SeMoO₆ (space group P4/mmm), under an applied pressure of 7.5 GPa / DFT (r2SCAN) / density of states within about 0.2 eV of the Fermi level: 0.245 states/eV per atom
SnSiC₂ (space group P3m1) / DFT (PBEsol) / volume: 13.1 Å³ per atom
SnSi₂O₆ (space group C222) / rigid-ion Morse (force field) / volume: 16.8 Å³ per atom
Au (space group Fm-3m) / DFT (PBE) / lattice constant a: 4.156 Å / density: 18.23 g/cm³ / mean distance to the nearest neighbour: 2.939 Å / shortest distance from Au to another atom: 2.939 Å [experiment: a = 4.07 Å (cubic), density = 19.3 g/cm³ (pure)]
Cd3Mg3SeTe5 (space group Cm) / revPBE / computed band gap: 1.32 eV
YIn₃N₄ (space group Cmmm), (100) in-plane biaxial strain of +1.5%, no out-of-plane cell relaxation / DFT (PBE) / mean distance to the nearest neighbour: 2.385 Å / shortest distance from N to its first shell of neighbours: 2.355 Å / longest distance from N to its first shell of neighbours: 2.446 Å
alpha-CsCl, +1.5% isotropic strain within the (110) plane / DFT (PBE) / density: 3.691 g/cm³ / mean distance to the nearest neighbour: 3.632 Å / shortest distance from Cl to its first shell of neighbours: 3.632 Å / longest distance from Cl to its first shell of neighbours: 3.697 Å / strain normal to the (110) plane: -1.207 % [experiment: unstrained CsCl (CsCl type, Pm-3m): density = 3.988 g/cm³]
Pt₃PdGeSi₃ (space group Pm), +4.5% isotropic strain within the (100) plane / PET-OMat-S (machine-learned potential) / energy relative to the unstrained cell: 28.33 meV/atom / mean in-plane stress, positive in tension: 6.099 GPa
Pb₂SnGeF₈ (space group P4mm), using the Ca₂SnGeF₈ cell parameters / HSE06@PBE / computed smallest direct gap: 4.210 eV
In₂GaAlSb₄ (space group Pm), +0.8% isotropic strain within the (100) plane / DFT (PBEsol) (remark: doubtful: the gap is so narrow that the bands may be crossed or inverted) / computed band gap: 0.03 eV
YBAlN₃ (space group P2₁) / WC / computed band gap: 1.44 eV
CsAgGe₂Cl₆ (space group P4/mmm) / MACE-MPA-0 (machine-learned potential) / volume: 28.4 Å³ per atom
NiSn₃P₄ (space group I4̄2m) / MACE-MPA-0 (machine-learned potential) / shear modulus (Hill average): 15.43 GPa / Young's modulus (Hill average): 43.04 GPa / elastic constant C11: 86.04 GPa / elastic constant C12: 59.44 GPa / elastic constant C13: 60.46 GPa / elastic constant C33: 79.09 GPa
Cu₃Co (space group Pmm2) / DFT-LDA / density of states within about 0.2 eV of the Fermi level: 0.842 states/eV per atom / mean Fermi velocity: 2.905 10⁵ m/s / spin polarisation near the Fermi level: -51.86 % / largest spin moment on one atom: 1.337 μB
HfSn3S8, sheet, -1% biaxial strain in its plane / DFT-LDA / ionization potential: 6.60 eV
matlockite-type BaFCl (space group P4/nmm) / DFT (PBEsol) / volume: 22.5 Å³ per atom [experiment: volume = 23.56 Å³/atom (diffraction)]
WO₃ (space group P4/nmm), -0.8% isotropic strain within the (001) plane / DFT-LDA / energy relative to the unstrained cell: 3.058 meV/atom / mean in-plane stress, positive in tension: -3.869 GPa
AlB2-type TiB₂, under an applied pressure of 16 GPa / DFT (r2SCAN) / volume: 8.1 Å³ per atom [experiment: TiB2 (P6/mmm) at ambient pressure: volume = 8.55 Å³/atom (diffraction)]
BiNbSe₄, two-dimensional structure / SCAN / computed band gap: 0.00 eV
HfTaS₂Te₂, two-dimensional structure, biaxial in-plane strain ε = +1% / r²SCAN+rVV10 / work function: 4.70 eV
CoNiSi₄ (space group R3̄m), +2% isotropic strain within the (0001) plane / DFT-LDA / volume: 12.7 Å³ per atom
cubic KCdF3 (space group Pm-3m) / DFT (r2SCAN) / bulk modulus: 66 GPa
MoReSe₄, two-dimensional structure, uniaxial strain of +2.25% parallel to the shortest primitive vector / DFT (PBE) / transverse strain in the plane: -0.402 %
AlGa₇PAs₇ (space group Cm) / DFT (PBE) / volume: 23.3 Å³ per atom